Computed values

| Compound | Space group | Case | Functional | Volume per atom [Å3/atom] | experiment |
|---|---|---|---|---|---|
| Ca₃Al₂O₆ (C3A) | I4/mmm | at 6 GPa | r2SCAN+SOC | 11 | Ca3Al2O6 (Pm-3m) at ambient pressure: volume = 13.43 Å³/atom (diffraction) |
| Ti₂CGe MAX phase | P6₃/mmc | - | HSE06 | 13 | - |
| TiHf₂SiO₈ | I4̄m2 | - | PET-OMat-S+D3(BJ) (machine-learned potential) | 11 | - |
| AuAsTe₄ | C2/m | - | PBEsol | 26 | - |
| TiGa₂Al₂O₈ | C2/m | - | SevenNet-0 (machine-learned potential) | 11 | - |
| LaCaCsI₆ | P312 | - | PET-MAD-S 1.6 (machine-learned potential) | 54 | - |
| BaNbP2O8 | C2/m | +0.75% uniaxial strain along [100] | r²SCAN | 15 | - |
| WTi | Amm2 | - | PBEsol | 16 | - |
| SnGaIn₄Sc₆ | I4/mmm | - | TM | 21 | - |
| KRbAg2Se2 | P4mm | - | r2SCAN+rVV10 | 27 | - |
| GaAlTe₃ | Cc | +1% biaxial strain in the (100) plane | PBEsol | 31 | - |
| Sn₃Rh₃Zr₃Li₂Na | Imm2 | at 6 GPa | r²SCAN | 16 | - |
| AlSc₃N | Pm3̄m | - | PBEsol | 17 | - |
| AuY₂Mg | P4/mmm | - | LAK | 26 | - |
| Zn₂Cu₂Ca | I4/mmm | - | PET-OMat-S (machine-learned potential) | 18 | - |
| KLiTe | P-6m2 | - | PBEsol | 31 | KLiTe (P4/nmm): volume = 30.12 Å³/atom (diffraction) |